Relaxed structures from a DFT study of Gd on Ta's site in LiTaO3 (R3c)

They can include metastable forms and reference structures, such as a clean host or a free molecule. Learned potentials proposed many of the starting structures, and made any amorphous part.

A periodic cell (GdLi16O48Ta15, charge +1, net moment 1 μB), relaxed in HSE06 with forces of up to 0.16 eV/Å left:
80
Lattice="5.1374 -8.8982 0 -5.1374 -8.8982 0 -5.1374 -2.9661 -9.201" pbc="T T T"
Li -2.706 -16.326 -9.14
Li -5.125 -11.91 -9.148
Li -2.566 -7.434 -9.149
Ta -5.241 -6.218 -8.656
Ta -5.186 -14.822 -8.475
Ta -2.589 -10.357 -8.491
Ta -7.693 -10.37 -8.447
O -1.634 -11.733 -7.671
O -4.226 -19.261 -7.633
O -1.7 -15.103 -7.588
O -4.523 -13.265 -7.56
O -4.14 -16.088 -7.495
O -6.806 -15.023 -7.509
O -4.207 -10.572 -7.502
O -7.056 -8.841 -7.497
O -1.915 -8.834 -7.526
O -4.149 -7.29 -7.531
O -6.701 -11.67 -7.445
Li -2.611 -13.383 -7.29
O -4.624 -4.683 -7.205
Li -5.146 -17.609 -6.943
Li -5.128 -8.924 -6.837
Li -7.512 -13.319 -6.679
Ta -2.576 -16.316 -6.163
Ta -5.077 -11.873 -6.174
Ta -2.556 -7.426 -6.158
O -0.107 -13.866 -6.086
Gd 0.01 -11.555 -6.11
O -3.625 -17.617 -5.23
O -3.065 -14.715 -5.203
O -6.014 -13.194 -5.187
O -3.368 -12.103 -5.239
O -5.701 -10.361 -5.177
O -3.59 -8.694 -5.193
O -6.087 -7.671 -5.192
O -0.919 -7.553 -5.204
O -3.117 -5.896 -5.175
O -3.224 -3.159 -5.16
O -0.955 -10.086 -4.994
Li -0.101 -5.96 -4.595
Li -7.641 -10.365 -4.527
Li -2.708 -10.377 -4.491
Li -4.972 -6.142 -4.46
Ta -5.154 -8.903 -3.872
Ta -2.556 -4.375 -3.866
Ta -2.756 -13.334 -3.76
Ta -0.072 -8.899 -3.847
O -1.521 -14.563 -3
O 0.703 -7.293 -2.951
O -1.629 -18.025 -2.896
O 0.925 -13.528 -2.95
O -1.939 -11.81 -2.936
O -4.102 -10.192 -2.903
O 1 -10.197 -2.922
O -4.518 -7.349 -2.935
O -1.511 -5.779 -2.929
O -4.283 -13.457 -2.806
O -1.891 -2.917 -2.82
O -1.627 -8.994 -2.712
Li -2.52 -16.314 -2.276
Li -5.168 -11.754 -2.315
Li -2.624 -7.326 -2.322
Li -0.038 -11.84 -2.235
Ta 0.019 -14.799 -1.59
Ta 2.544 -10.379 -1.555
Ta -0.037 -6.099 -1.622
Ta -2.589 -10.328 -1.536
O -1.053 -16.084 -0.698
O 1.908 -8.82 -0.658
O -3.469 -6.15 -0.684
O -0.622 -13.285 -0.609
O -3.636 -11.681 -0.574
O 1.533 -11.667 -0.597
O -0.956 -10.606 -0.6
O -1.004 -7.321 -0.593
O 1.603 -6.103 -0.624
O -0.763 -4.517 -0.633
O -3.273 -8.909 -0.495
O -0.948 -1.713 -0.547
Li -0.124 -17.72 -0.11

A periodic cell (GdLi16O48Ta15), relaxed in HSE06 with forces of up to 0.31 eV/Å left:
80
Lattice="5.1374 -8.8982 0 -5.1374 -8.8982 0 -5.1374 -2.9661 -9.201" pbc="T T T"
Li -5.145 -11.908 -9.16
Li -0.094 -11.796 -9.198
Li -2.627 -7.401 -9.143
Ta -5.181 -14.859 -8.465
Ta -2.594 -10.346 -8.494
Ta -7.719 -10.394 -8.436
Ta -5.216 -6.037 -8.432
O -1.849 -15.238 -7.703
O -1.652 -11.738 -7.698
O -4.248 -19.311 -7.606
O -6.813 -15.038 -7.513
O -4.524 -13.297 -7.545
O -6.697 -11.692 -7.45
O -4.214 -10.581 -7.506
O -1.923 -8.847 -7.506
O -4.137 -7.296 -7.519
O -4.23 -4.492 -7.522
O -4.225 -16.141 -7.445
O -7.071 -8.912 -7.443
Li -2.598 -13.417 -7.225
Li -5.136 -8.922 -6.834
Li -0.048 -8.81 -6.827
Li -2.427 -4.453 -6.701
O -5.248 -5.036 -6.608
Ta -2.591 -16.337 -6.187
Ta -5.091 -11.881 -6.181
Gd -0.02 -11.69 -6.123
Ta -2.548 -7.412 -6.148
O -3.356 -12.093 -5.259
O -3.613 -17.597 -5.186
O -3.017 -14.691 -5.241
O -6.011 -13.192 -5.164
O -5.702 -10.362 -5.188
O -3.585 -8.692 -5.187
O -6.085 -7.659 -5.217
O -0.932 -7.54 -5.175
O -3.116 -5.88 -5.176
O -0.875 -10.084 -5.053
O -3.235 -3.132 -5.128
Li -4.991 -6.105 -4.555
Li -2.529 -19.225 -4.531
Li -2.657 -10.341 -4.5
Li -0.093 -5.966 -4.482
Ta -5.153 -8.906 -3.874
Ta -2.554 -4.36 -3.859
Ta -2.759 -13.328 -3.781
Ta -0.068 -8.893 -3.825
O -1.523 -14.557 -3.02
O 0.917 -13.519 -2.952
O -1.928 -11.813 -2.961
O -1.635 -18.023 -2.901
O -4.121 -10.192 -2.904
O 0.995 -10.194 -2.898
O -4.521 -7.344 -2.944
O 0.65 -7.267 -2.927
O -1.541 -5.75 -2.868
O -4.292 -13.471 -2.845
O -1.886 -2.923 -2.788
O -1.64 -9.022 -2.741
Li -2.609 -7.353 -2.282
Li 2.561 -7.399 -2.26
Li -0.022 -11.835 -2.211
Li -0.029 -2.907 -2.111
Ta 0.015 -14.804 -1.597
Ta -2.607 -10.369 -1.53
Ta 2.544 -10.371 -1.543
Ta -0.064 -6.008 -1.545
O -1.051 -16.089 -0.699
O 1.887 -8.819 -0.657
O -3.486 -6.142 -0.66
O -0.641 -13.293 -0.622
O -3.644 -11.693 -0.618
O 1.516 -11.673 -0.605
O -0.973 -10.618 -0.593
O -1.016 -7.289 -0.567
O 1.623 -6.11 -0.635
O -0.632 -4.428 -0.569
O -3.258 -8.894 -0.528
O -0.98 -1.69 -0.505
Li 2.554 -13.325 -0.027

A periodic cell (GdLi16O48Ta15, charge -1, net moment 1 μB), relaxed in HSE06 with forces of up to 0.15 eV/Å left:
80
Lattice="5.1374 -8.8982 0 -5.1374 -8.8982 0 -5.1374 -2.9661 -9.201" pbc="T T T"
Li -5.125 -11.863 -9.178
Li -2.571 -7.45 -9.176
Li -0.024 -11.873 -9.122
Ta -5.143 -14.833 -8.474
Ta -7.713 -10.396 -8.478
Ta -2.598 -10.377 -8.488
Ta -5.105 -5.952 -8.498
O -1.699 -11.767 -7.659
O -4.373 -4.472 -7.664
O -4.217 -19.35 -7.624
O -4.121 -16.115 -7.495
O -1.626 -15.056 -7.55
O -6.775 -15.034 -7.526
O -4.509 -13.287 -7.531
O -6.705 -11.68 -7.488
O -4.228 -10.585 -7.517
O -7.04 -8.845 -7.524
O -1.943 -8.839 -7.524
O -4.125 -7.267 -7.521
Li -2.596 -13.372 -6.965
Li -5.103 -8.911 -6.896
Li -0.032 -8.877 -6.853
Li -2.56 -4.445 -6.859
Ta -2.519 -16.355 -6.224
Ta -5.116 -11.892 -6.16
Ta -2.549 -7.401 -6.168
Gd -0.014 -11.872 -6.141
O -3.555 -17.579 -5.214
O -3.116 -14.749 -5.225
O -1.187 -13.597 -5.213
O -6.042 -13.215 -5.183
O -3.463 -12.066 -5.21
O -5.735 -10.343 -5.203
O -0.778 -10.089 -5.162
O -3.56 -8.699 -5.194
O -6.05 -7.66 -5.22
O -0.925 -7.519 -5.205
O -3.209 -5.867 -5.238
O -3.221 -3.142 -5.159
Li -7.667 -10.35 -4.551
Li -2.595 -10.348 -4.572
Li -5.08 -6.052 -4.527
Li -0.002 -5.935 -4.511
Ta -5.132 -8.916 -3.883
Ta -0.04 -8.905 -3.882
Ta -2.578 -4.399 -3.892
Ta -2.618 -13.338 -3.779
O 0.887 -13.548 -2.969
O -1.866 -11.8 -2.963
O 0.644 -7.301 -2.957
O -1.63 -18.019 -2.93
O -4.268 -13.522 -2.918
O -4.104 -10.207 -2.921
O 1.004 -10.199 -2.93
O -4.529 -7.356 -2.929
O -1.567 -5.77 -2.909
O -1.639 -14.638 -2.799
O -1.631 -9.05 -2.826
O -1.917 -2.939 -2.834
Li -2.576 -7.372 -2.274
Li 0.029 -11.856 -2.231
Li 2.516 -7.422 -2.246
Li -0.016 -2.97 -2.222
Ta 0.002 -14.838 -1.571
Ta -2.561 -10.363 -1.571
Ta 2.574 -10.373 -1.574
Ta -0.041 -5.968 -1.596
O -3.553 -11.737 -0.692
O 1.904 -8.818 -0.685
O -3.47 -6.127 -0.661
O -0.994 -16.125 -0.613
O -0.603 -13.289 -0.607
O 1.557 -11.672 -0.607
O -0.931 -10.598 -0.609
O -3.209 -8.867 -0.601
O -1.01 -7.266 -0.618
O 1.617 -6.14 -0.636
O -0.628 -4.409 -0.644
O -0.933 -1.689 -0.625
Li -2.542 -4.433 -0.024

A periodic cell (GdLi16O48Ta15, charge -2), relaxed in HSE06:
80
Lattice="5.1374 -8.8982 0 -5.1374 -8.8982 0 -5.1374 -2.9661 -9.201" pbc="T T T"
Li -7.669 -7.412 -9.187
Li -2.578 -7.444 -9.194
Li 0.003 -11.864 -9.094
Ta -5.138 -14.83 -8.478
Ta -7.697 -10.361 -8.485
Ta -2.59 -10.383 -8.483
Ta -5.123 -5.947 -8.484
O -4.21 -19.342 -7.659
O -1.692 -11.767 -7.652
O -4.37 -4.475 -7.66
O -4.137 -16.142 -7.522
O -1.637 -15.055 -7.517
O -6.773 -15.035 -7.525
O -4.498 -13.3 -7.529
O -6.69 -11.682 -7.512
O -4.227 -10.579 -7.522
O -7.052 -8.837 -7.526
O -1.943 -8.84 -7.522
O -4.131 -7.264 -7.518
Li -2.552 -13.372 -6.861
Li -7.688 -13.324 -6.861
Li -5.138 -8.895 -6.908
Li -0.025 -8.896 -6.872
Ta -2.591 -16.308 -6.17
Ta -5.126 -11.889 -6.171
Ta -2.55 -7.397 -6.169
Gd 0.004 -11.864 -6.119
O -3.574 -17.643 -5.227
O -3.282 -14.838 -5.204
O -1.118 -13.455 -5.156
O -6.05 -13.215 -5.2
O -3.477 -12.069 -5.227
O -5.737 -10.34 -5.209
O -0.812 -10.094 -5.161
O -3.574 -8.695 -5.202
O -6.087 -7.644 -5.205
O -0.938 -7.526 -5.196
O -3.213 -5.867 -5.233
O -3.197 -3.135 -5.154
Li -2.612 -10.356 -4.559
Li -7.66 -10.346 -4.56
Li -5.124 -5.984 -4.577
Li 0.002 -5.928 -4.497
Ta -2.526 -13.367 -3.886
Ta -5.138 -8.899 -3.89
Ta -0.038 -8.922 -3.887
Ta -2.571 -4.399 -3.885
O -1.635 -18.021 -2.929
O -4.227 -13.564 -2.935
O 0.919 -13.541 -2.934
O -1.915 -11.811 -2.935
O -4.119 -10.197 -2.926
O 1.001 -10.225 -2.929
O -4.515 -7.359 -2.932
O 0.641 -7.346 -2.934
O -1.549 -5.772 -2.931
O -1.607 -14.673 -2.822
O -1.631 -9.066 -2.828
O -1.894 -2.943 -2.828
Li 0 -11.863 -2.241
Li -2.547 -7.372 -2.24
Li 2.523 -7.412 -2.236
Li 0.029 -3.002 -2.24
Ta 0.001 -14.837 -1.579
Ta -2.57 -10.377 -1.577
Ta 2.576 -10.38 -1.576
Ta 0.002 -5.93 -1.629
O -3.572 -11.732 -0.679
O 1.907 -8.826 -0.681
O -3.462 -6.123 -0.678
O -0.988 -16.131 -0.61
O -0.613 -13.294 -0.615
O 1.56 -11.679 -0.608
O -0.933 -10.603 -0.608
O -3.2 -8.866 -0.614
O -1.004 -7.24 -0.642
O 1.636 -6.145 -0.638
O -0.625 -4.402 -0.642
O -0.942 -1.683 -0.607
Li -0.013 -8.869 0.001

A periodic cell (GdLi16O48Ta15, charge -1, net moment 1 μB), relaxed in HSE06 with forces of up to 0.12 eV/Å left:
80
Lattice="5.1374 -8.8982 0 -5.1374 -8.8982 0 -5.1374 -2.9661 -9.201" pbc="T T T"
Li -5.136 -11.86 -9.172
Li -2.578 -7.453 -9.182
Li -0.028 -11.877 -9.13
Ta -5.148 -14.836 -8.477
Ta -7.716 -10.39 -8.479
Ta -2.597 -10.377 -8.488
Ta -5.101 -5.948 -8.499
O -1.703 -11.775 -7.662
O -4.371 -4.468 -7.667
O -4.223 -19.345 -7.628
O -4.122 -16.111 -7.496
O -6.777 -15.034 -7.526
O -1.623 -15.048 -7.545
O -4.514 -13.285 -7.537
O -6.704 -11.677 -7.491
O -4.228 -10.583 -7.514
O -7.047 -8.84 -7.529
O -1.941 -8.842 -7.526
O -4.122 -7.266 -7.525
Li -2.615 -13.378 -7.021
Li -5.109 -8.904 -6.903
Li -0.028 -8.869 -6.854
Li -2.557 -4.438 -6.854
Ta -2.524 -16.344 -6.219
Ta -5.113 -11.891 -6.161
Ta -2.551 -7.404 -6.17
Gd -0.015 -11.862 -6.15
O -3.558 -17.58 -5.216
O -3.113 -14.745 -5.229
O -1.133 -13.596 -5.175
O -6.046 -13.214 -5.187
O -3.459 -12.069 -5.214
O -5.739 -10.347 -5.202
O -0.78 -10.088 -5.163
O -3.561 -8.701 -5.196
O -6.05 -7.663 -5.226
O -0.924 -7.52 -5.209
O -3.205 -5.871 -5.237
O -3.228 -3.145 -5.161
Li -2.592 -10.35 -4.57
Li -2.537 -19.252 -4.549
Li -5.051 -6.071 -4.531
Li -0.012 -5.943 -4.514
Ta -5.137 -8.92 -3.886
Ta -0.038 -8.903 -3.886
Ta -2.578 -4.398 -3.892
Ta -2.626 -13.346 -3.784
O 0.884 -13.551 -2.968
O -1.873 -11.802 -2.968
O 0.641 -7.299 -2.959
O -1.631 -18.02 -2.93
O -4.269 -13.518 -2.916
O -4.106 -10.205 -2.923
O 1.009 -10.2 -2.936
O -4.537 -7.353 -2.938
O -1.567 -5.773 -2.912
O -1.653 -14.64 -2.785
O -1.63 -9.054 -2.828
O -1.917 -2.942 -2.836
Li -2.58 -7.37 -2.272
Li 0.022 -11.853 -2.238
Li 2.515 -7.416 -2.239
Li -0.023 -2.966 -2.207
Ta -0.002 -14.838 -1.574
Ta -2.562 -10.364 -1.576
Ta 2.569 -10.373 -1.576
Ta -0.044 -5.966 -1.597
O -3.557 -11.738 -0.694
O 1.9 -8.821 -0.685
O -3.472 -6.132 -0.668
O -0.997 -16.13 -0.614
O -0.605 -13.293 -0.605
O 1.556 -11.672 -0.608
O -0.931 -10.602 -0.615
O -3.206 -8.868 -0.604
O -1.012 -7.266 -0.619
O 1.614 -6.146 -0.635
O -0.631 -4.411 -0.642
O -0.932 -1.694 -0.631
Li -2.536 -4.429 -0.025

A periodic cell (GdLi16O48Ta15, charge +4), relaxed in HSE06 with forces of up to 0.13 eV/Å left:
80
Lattice="5.1374 -8.8982 0 -5.1374 -8.8982 0 -5.1374 -2.9661 -9.201" pbc="T T T"
Li -2.696 -16.259 -9.154
Li -7.631 -16.205 -9.099
Li -5.083 -11.922 -9.133
O -0.633 -12.529 -8.598
Ta -2.674 -10.215 -8.625
Ta -5.185 -6.33 -8.594
Ta -5.103 -14.833 -8.445
Ta -7.559 -10.392 -8.395
O -1.703 -12.043 -7.818
O -4.137 -19.199 -7.677
O -4.001 -16.093 -7.504
O -6.742 -15.115 -7.489
O -4.525 -13.308 -7.464
O -4.143 -10.656 -7.491
O -1.92 -8.917 -7.47
O -6.925 -8.827 -7.452
O -4.096 -7.339 -7.468
O -1.452 -14.972 -7.353
O -6.696 -11.726 -7.382
Li -5.113 -17.662 -7.038
Li -2.684 -13.537 -6.89
Li -5.058 -8.987 -6.782
Li -7.314 -13.459 -6.611
Gd 0.103 -11.752 -6.263
Ta -2.499 -16.361 -6.127
Ta -5.063 -11.884 -6.128
Ta -2.537 -7.426 -6.131
O -3.533 -17.627 -5.17
O -3.122 -14.759 -5.204
O -3.393 -12.079 -5.184
O -5.685 -10.35 -5.157
O -0.88 -7.572 -5.187
O -3.144 -5.86 -5.244
O -6.022 -13.186 -5.109
O -0.781 -10.222 -5.149
O -3.532 -8.708 -5.116
O -6.038 -7.649 -5.089
O -3.251 -3.179 -5.122
O -0.94 -13.433 -5.049
Li -5.093 -14.845 -4.712
Li -7.609 -10.36 -4.658
Li -4.994 -6.06 -4.581
Li -2.579 -10.382 -4.51
Ta -0.099 -8.934 -3.972
Ta -5.095 -8.922 -3.857
Ta -2.665 -13.334 -3.816
Ta -2.559 -4.369 -3.83
O 0.912 -13.596 -2.902
O -4.266 -13.536 -2.859
O 0.967 -10.259 -2.941
O 0.678 -7.381 -2.918
O -1.599 -5.838 -2.869
O -1.574 -18.083 -2.821
O -1.666 -14.703 -2.829
O -1.954 -11.863 -2.83
O -4.123 -10.196 -2.783
O -1.612 -9.121 -2.824
O -4.514 -7.422 -2.759
O -1.886 -2.955 -2.734
Li -5.128 -11.838 -2.561
Li -2.563 -16.418 -2.473
Li -2.59 -7.502 -2.325
Li -0.058 -11.886 -2.215
Ta -0.164 -14.773 -1.665
Ta 2.362 -10.339 -1.678
Ta -0.056 -6.092 -1.74
Ta -2.533 -10.359 -1.502
Li -4.981 -8.644 -0.969
O 1.891 -8.788 -0.713
O -1.027 -16.097 -0.59
O -0.613 -13.3 -0.57
O 1.548 -11.674 -0.586
O -0.913 -10.621 -0.555
O -3.108 -8.816 -0.569
O -0.965 -7.275 -0.576
O 1.582 -6.034 -0.562
O -0.777 -4.495 -0.6
O -3.48 -6.08 -0.548
O -3.647 -11.574 -0.396
O -1.031 -1.659 -0.325

A periodic cell (GdLi16O48Ta15, charge +3, net moment 1 μB), relaxed in HSE06 with forces of up to 0.25 eV/Å left:
80
Lattice="5.1374 -8.8982 0 -5.1374 -8.8982 0 -5.1374 -2.9661 -9.201" pbc="T T T"
Li -2.671 -16.337 -9.166
Li -5.204 -11.919 -9.153
Ta -2.623 -10.424 -8.552
Ta -5.189 -6.159 -8.606
Ta -5.162 -14.842 -8.499
Ta -7.738 -10.356 -8.429
O -1.676 -11.801 -7.714
O -4.252 -19.419 -7.572
O -4.12 -7.349 -7.569
O -4.099 -16.081 -7.511
O -6.786 -15.113 -7.549
O -1.584 -14.98 -7.465
O -4.595 -13.275 -7.528
O -4.206 -10.574 -7.49
O -1.851 -8.926 -7.517
O -7.103 -8.814 -7.497
O -6.713 -11.642 -7.442
Li -2.702 -13.408 -7.308
O -4.225 -4.725 -7.236
Li -5.028 -17.749 -6.875
Li -7.393 -13.394 -6.935
Li -5.183 -8.901 -6.845
Ta -2.504 -7.611 -6.318
Ta -2.565 -16.26 -6.168
Ta -5.1 -11.825 -6.181
Gd -0.142 -11.782 -6.154
O -4.504 -5.268 -5.96
O -3.313 -5.736 -5.396
O -3.642 -17.508 -5.211
O -3.084 -14.669 -5.196
O -6.176 -13.151 -5.206
O -3.409 -12.092 -5.235
O -5.729 -10.335 -5.182
O -3.591 -8.691 -5.207
O -6.1 -7.671 -5.181
O -1.03 -7.486 -5.161
O -0.826 -10.083 -5.118
O -3.227 -2.955 -5.074
Li -0.053 -5.961 -4.645
Li -2.514 -19.023 -4.546
Li -2.623 -10.342 -4.477
Li -0.15 -15.059 -4.325
Ta -5.125 -8.905 -3.87
Ta -0.055 -8.905 -3.865
Ta -2.807 -13.308 -3.746
Ta -2.456 -4.369 -3.735
O -1.549 -14.551 -3.006
O 0.927 -13.486 -3.029
O -1.934 -11.801 -2.973
O -4.53 -7.318 -2.952
O -1.621 -18.031 -2.895
O -4.097 -10.188 -2.908
O 1.032 -10.197 -2.95
O 0.652 -7.273 -2.942
O -1.598 -5.809 -2.9
O -4.357 -13.453 -2.817
O -1.63 -9.037 -2.778
O -1.841 -2.946 -2.745
Li -2.531 -16.292 -2.38
Li -0.033 -11.824 -2.254
Li -2.637 -7.401 -2.274
Li -5.113 -11.723 -2.215
Ta 0.001 -14.797 -1.592
Ta -0.029 -6.085 -1.57
Ta 2.571 -10.353 -1.541
Ta -2.574 -10.325 -1.547
O -1.064 -16.081 -0.705
O -0.626 -13.267 -0.654
O 1.851 -8.814 -0.665
O -3.63 -11.679 -0.617
O 1.561 -11.654 -0.59
O -0.95 -10.607 -0.606
O -1.025 -7.3 -0.576
O -3.508 -6.14 -0.65
O 1.608 -6.103 -0.616
O -0.733 -4.484 -0.581
O -3.245 -8.875 -0.54
O -0.937 -1.683 -0.536
Li -0.07 -17.696 -0.127
Li -2.569 -13.313 -0.076

A periodic cell (GdLi16O48Ta15, charge +2), relaxed in DD-RSH-CAM with forces of up to 0.11 eV/Å left:
80
Lattice="5.1374 -8.8982 0 -5.1374 -8.8982 0 -5.1374 -2.9661 -9.201" pbc="T T T"
Li -2.683 -16.328 -9.179
Li -5.204 -11.905 -9.142
Ta -5.198 -6.164 -8.604
Ta -5.181 -14.83 -8.477
Ta -2.628 -10.421 -8.548
Ta -7.714 -10.361 -8.43
O -1.653 -11.759 -7.71
O -4.219 -19.408 -7.573
O -4.12 -7.351 -7.587
O -4.106 -16.066 -7.499
O -6.781 -15.082 -7.505
O -1.591 -15.007 -7.467
O -4.569 -13.271 -7.538
O -6.67 -11.633 -7.455
O -4.189 -10.584 -7.479
O -1.875 -8.901 -7.523
O -7.108 -8.819 -7.486
Li -2.674 -13.381 -7.286
O -4.255 -4.761 -7.23
Li -5.044 -17.755 -6.88
Li -5.17 -8.928 -6.856
Li -7.446 -13.307 -6.812
Ta -2.519 -7.602 -6.314
Ta -2.578 -16.269 -6.157
Ta -5.092 -11.863 -6.163
Gd -0.05 -11.774 -6.113
O -4.532 -5.311 -5.974
O -3.353 -5.771 -5.4
O -3.65 -17.518 -5.21
O -3.057 -14.678 -5.187
O -6.082 -13.179 -5.189
O -3.386 -12.103 -5.231
O -5.706 -10.357 -5.173
O -3.608 -8.673 -5.206
O -6.117 -7.687 -5.171
O -1.053 -7.507 -5.16
O -0.818 -10.073 -5.099
O -3.261 -3.099 -5.083
Li -2.559 -19.163 -4.602
Li -0.137 -5.96 -4.593
Li -2.623 -10.337 -4.493
Li -0.137 -15.076 -4.298
Ta -5.153 -8.914 -3.866
Ta -0.059 -8.9 -3.85
Ta -2.532 -4.265 -3.809
Ta -2.803 -13.31 -3.738
O -1.539 -14.532 -2.998
O -1.947 -11.803 -2.957
O 0.627 -7.264 -2.956
O -1.624 -18.036 -2.881
O 0.939 -13.542 -2.948
O -4.099 -10.176 -2.903
O 1.008 -10.156 -2.901
O -4.559 -7.338 -2.935
O -1.577 -5.75 -2.935
O -4.326 -13.443 -2.795
O -1.638 -9.043 -2.769
O -1.871 -2.903 -2.759
Li -2.552 -16.268 -2.336
Li -2.632 -7.35 -2.335
Li -0.036 -11.83 -2.237
Li -5.136 -11.722 -2.22
Ta 0.012 -14.792 -1.576
Ta -0.083 -6.062 -1.615
Ta 2.555 -10.351 -1.534
Ta -2.589 -10.317 -1.538
O -1.081 -16.064 -0.699
O -0.621 -13.275 -0.619
O -3.65 -11.668 -0.619
O 1.537 -11.642 -0.59
O -0.974 -10.62 -0.592
O 1.863 -8.815 -0.649
O -1.053 -7.283 -0.6
O -3.518 -6.155 -0.63
O 1.563 -6.134 -0.635
O -0.737 -4.476 -0.58
O -3.243 -8.889 -0.515
O -0.957 -1.697 -0.525
Li -0.096 -17.677 -0.09
Li -2.604 -13.349 -0.1

A periodic cell (GdLi16O48Ta15, charge +1, net moment 1 μB), relaxed in DD-RSH-CAM with forces of up to 0.20 eV/Å left:
80
Lattice="5.1374 -8.8982 0 -5.1374 -8.8982 0 -5.1374 -2.9661 -9.201" pbc="T T T"
Li -2.704 -16.319 -9.152
Li -5.125 -11.915 -9.156
Li -2.57 -7.435 -9.146
Ta -5.231 -6.213 -8.651
Ta -5.187 -14.821 -8.476
Ta -7.682 -10.356 -8.453
Ta -2.599 -10.353 -8.497
O -1.642 -11.726 -7.684
O -4.213 -19.236 -7.644
O -1.678 -15.104 -7.583
O -4.543 -13.26 -7.561
O -4.127 -16.062 -7.489
O -6.795 -15.045 -7.507
O -4.2 -10.588 -7.498
O -7.063 -8.833 -7.496
O -1.928 -8.843 -7.522
O -4.14 -7.281 -7.531
O -6.705 -11.649 -7.439
Li -2.624 -13.385 -7.347
O -4.587 -4.667 -7.236
Li -5.133 -17.58 -6.968
Li -5.125 -8.931 -6.837
Li -7.505 -13.325 -6.682
Ta -2.571 -16.312 -6.157
Ta -5.082 -11.876 -6.172
Ta -2.559 -7.432 -6.16
O -0.043 -13.871 -6.119
Gd 0.015 -11.547 -6.144
O -3.632 -17.589 -5.228
O -3.012 -14.703 -5.204
O -6.033 -13.182 -5.192
O -3.401 -12.11 -5.217
O -5.691 -10.362 -5.174
O -3.599 -8.685 -5.194
O -6.091 -7.686 -5.191
O -0.934 -7.577 -5.202
O -3.094 -5.902 -5.172
O -3.241 -3.163 -5.136
O -0.935 -10.115 -4.971
Li -0.183 -5.968 -4.577
Li -7.641 -10.377 -4.519
Li -2.695 -10.378 -4.491
Li -4.942 -6.166 -4.45
Ta -5.158 -8.908 -3.876
Ta -2.562 -4.373 -3.859
Ta -0.075 -8.903 -3.845
Ta -2.764 -13.338 -3.745
O -1.531 -14.546 -2.969
O 0.929 -13.551 -2.954
O -1.62 -18.043 -2.895
O -1.962 -11.812 -2.93
O -4.095 -10.173 -2.899
O 1.011 -10.183 -2.921
O -4.544 -7.344 -2.947
O 0.68 -7.298 -2.941
O -1.503 -5.77 -2.93
O -4.284 -13.472 -2.802
O -1.9 -2.924 -2.812
O -1.617 -9.005 -2.705
Li -5.17 -11.754 -2.307
Li 2.607 -7.432 -2.255
Li -2.63 -7.325 -2.335
Li -0.049 -11.841 -2.234
Ta 0.016 -14.806 -1.59
Ta 2.544 -10.379 -1.559
Ta -0.041 -6.089 -1.619
Ta -2.593 -10.324 -1.532
O -1.056 -16.079 -0.693
O 1.922 -8.821 -0.665
O -3.473 -6.158 -0.696
O -0.593 -13.29 -0.6
O -3.646 -11.668 -0.583
O 1.525 -11.647 -0.591
O -0.968 -10.625 -0.598
O -1.008 -7.304 -0.59
O 1.594 -6.118 -0.622
O -0.743 -4.513 -0.628
O -3.255 -8.906 -0.491
O -0.961 -1.727 -0.547
Li 4.997 -8.827 -0.128

A periodic cell (GdLi16O48Ta15), relaxed in DD-RSH-CAM:
80
Lattice="5.1374 -8.8982 0 -5.1374 -8.8982 0 -5.1374 -2.9661 -9.201" pbc="T T T"
Li -5.143 -11.911 -9.169
Li -2.629 -7.405 -9.15
Ta -5.181 -14.857 -8.463
Ta -2.599 -10.346 -8.494
Ta -7.713 -10.388 -8.439
Ta -5.209 -6.039 -8.434
O -1.835 -15.243 -7.695
O -1.649 -11.728 -7.703
O -4.238 -19.308 -7.618
O -6.802 -15.057 -7.509
O -4.54 -13.292 -7.543
O -4.205 -10.595 -7.501
O -1.938 -8.852 -7.497
O -4.129 -7.286 -7.518
O -4.229 -4.495 -7.534
O -4.214 -16.121 -7.437
O -6.694 -11.676 -7.445
O -7.083 -8.908 -7.441
Li -2.61 -13.414 -7.253
Li -5.133 -8.925 -6.841
Li -0.043 -8.793 -6.846
Li -2.43 -4.457 -6.712
O -5.231 -5.014 -6.636
Ta -2.588 -16.333 -6.182
Ta -5.096 -11.883 -6.178
Gd -0.007 -11.684 -6.144
Ta -2.55 -7.413 -6.146
O -3.622 -17.58 -5.186
O -2.989 -14.689 -5.235
O -6.02 -13.184 -5.162
O -3.378 -12.105 -5.244
O -5.687 -10.362 -5.185
O -3.59 -8.679 -5.181
O -6.087 -7.674 -5.217
O -0.944 -7.556 -5.171
O -3.108 -5.879 -5.18
O -3.242 -3.143 -5.114
O -0.856 -10.095 -5.034
Li -4.975 -6.127 -4.569
Li -2.532 -19.231 -4.536
Li -2.647 -10.343 -4.507
Li -0.125 -5.976 -4.49
Ta -5.153 -8.909 -3.873
Ta -2.557 -4.363 -3.855
Ta -2.766 -13.331 -3.77
Ta -0.066 -8.894 -3.82
O -1.524 -14.538 -3
O -1.952 -11.812 -2.954
O -1.627 -18.043 -2.901
O 0.927 -13.533 -2.947
O -4.11 -10.174 -2.9
O 1.002 -10.178 -2.893
O -4.542 -7.344 -2.944
O 0.63 -7.267 -2.922
O -1.539 -5.742 -2.865
O -4.292 -13.485 -2.84
O -1.903 -2.93 -2.779
O -1.628 -9.031 -2.736
Li -2.612 -7.357 -2.295
Li 2.554 -7.408 -2.26
Li -0.027 -11.833 -2.213
Li -0.036 -2.912 -2.118
Ta 0.016 -14.805 -1.597
Ta -2.609 -10.367 -1.525
Ta 2.546 -10.37 -1.54
Ta -0.069 -6.007 -1.549
O -1.057 -16.072 -0.695
O 1.902 -8.815 -0.661
O -3.487 -6.151 -0.666
O -0.614 -13.291 -0.617
O -3.65 -11.684 -0.625
O 1.51 -11.653 -0.595
O -0.983 -10.633 -0.587
O -1.021 -7.274 -0.562
O 1.611 -6.126 -0.628
O -0.62 -4.43 -0.565
O -3.241 -8.893 -0.527
O -0.987 -1.702 -0.506
Li 2.56 -13.315 -0.024
Li 5.037 -8.826 -0.022
